Computed values

With LDA, we obtain for Cs2RbAlCl6 (Fm-3m) a TD-DFT reflectivity R at λ = 58.4 nm of 6.1 %, a TD-DFT reflectivity R at λ = 30.4 nm of 0.37 %, a 1/α at 58.4 nm (TDDFT) of 12.9 nm, a 1/α at 30.4 nm (TDDFT) of 147.0 nm and an absorption length ratio L_abs(30.4 nm)/L_abs(58.4 nm) of 11.4.
Calculations on InTeCl (Pm) with r2SCAN+rVV10 yield a lowest zone-center optical phonon frequency of 23 cm-1 and a highest Γ-point phonon frequency including LO–TO splitting of 343 cm-1.
Calculations on InS (I4/mcm) with HSE06 yield a volume per atom of 26 Å^3/atom. Experimentally, InS (Pnnm) has a volume of 23.29 Å³/atom (diffraction).
Calculations on YAgS2 (Pnma) with r2SCAN with independent particles and HSE06's gap, at 589 nm yield an optical birefringence at λ = 589 nm (provided ħω is below the direct bandgap) of 0.095 and a n at 589 nm (for ħω < direct Eg) of 2.61.
With r2SCAN+rVV10, we obtain for spinel Lu2CdSe4 (remark: without LO-TO splitting) a maximum zone-center phonon frequency (no LO-TO splitting) of 214 cm-1.
Calculations on Rb2C6H (R-3m) with r2SCAN+rVV10 yield a spectral width of the transparent region above the lowest plasmon frequency of 0.99 eV, a photon-energy span of the hyperbolic band of 1.25 eV, a CIE 1976 a,b chroma of 78, a perceptual lightness L* of 72, a CIELAB a* of -1 and a b* of 78.
Calculations on CdTc2O8 (P-3m1) with r2SCAN with independent particles and HSE06's gap, where absorption reaches 1 per μm (remark: by direct transitions alone, 0.04 eV above the indirect gap) yield a photon energy at α = 1 × 10⁴ cm⁻¹ of 4.96 eV.
With PBEsol, from the optical spectrum, we obtain for HfTaB4 (Immm) (wavelength: 633, thickness: 10) an ωp,intra of 7.14 eV.
Calculations on SrLaCdH (P4/nmm) (wavelength: 633, thickness: 10) with r2SCAN, from the optical spectrum yield an ωp,intra of 3.46 eV.
With r2SCAN, we obtain for SrY3Te4 (Pm-3m) a theoretical density of 5.82 g/cc, a formation energy ΔEcp relative to the most competing phases of 83 meV/atom and an electronic density of states at the Fermi level N(EF) of 0.49 per eV per atom.
Calculations on Nb2Sn4Sb (P4/mbm) with r2SCAN yield a volume per atom of 23 Å^3/atom.
Calculations on Ti6C3O4 (R-3m) with r2SCAN+rVV10 yield a total magnetic moment per atom of 0.0 μB/atom.
Calculations on ordered K0.5Na0.5IO3 (P21/c) with r2SCAN yield a theoretical density of 4.03 g/cc and a cohesive energy Ec of 3.10 eV atom⁻¹.
Calculations on NaInSe2 (R-3m) with r2SCAN yield a theoretical band gap Eg of 1.5 eV.
Calculations on RaSr3 (P63/mmc) with PBEsol yield an E_form of 0.0 eV atom⁻¹.
Calculations on Li4AgCl5 (R-3m) with r2SCAN+rVV10 yield an E_form of -1.8 eV atom⁻¹.
Calculations on Ho2MgTiO6 (P21) with r2SCAN yield a volume per atom of 11 Å^3/atom.
With anisotropic Eliashberg theory in PBEsol, we obtain for HfHg (P4/nmm) a superconducting critical temperature Tc (anisotropic Migdal–Eliashberg) of 4.2 K.
With r2SCAN, we obtain for BaMgS4 (P21/c) a volume per atom of 24 Å^3/atom.
Calculations on antiperovskite Li3OBr (Pm-3m) with r2SCAN yield a low-frequency dielectric constant of 12.
Calculations on BaTl3Ge (I4mm) (wavelength: 532, thickness: 10) with PBEsol, from the optical spectrum yield an ωp,intra of 4.01 eV.
Calculations on BaScBr5 (C2/c) with HSE06 yield a theoretical band gap Eg of 3.8 eV.
Calculations on LuSCl (Pbcn) (temperature: 300) with Boltzmann equation in r2SCAN+rVV10 yield a Tr(κL)/3 at 300 K from DFT (r2SCAN) and the Boltzmann transport equation of 4.71 W/m·K, a lattice thermal conductivity along the least conductive direction at 300 K (BTE, r2SCAN) of 0.36 W/m·K, a κL,max/κL,min (r2SCAN+vdW, 300 K) of 19.1, a mean fractional phonon linewidth ⟨Γ/ω⟩ at T = 300 K from vdW-corrected r²SCAN of 2.0 % and an off-diagonal share of the lattice thermal conductivity at 300 K from r2SCAN Boltzmann transport of 8 %.
With r2SCAN+rVV10, we obtain for CsAuO (I4/mmm) an E_form of -1.0 eV atom⁻¹.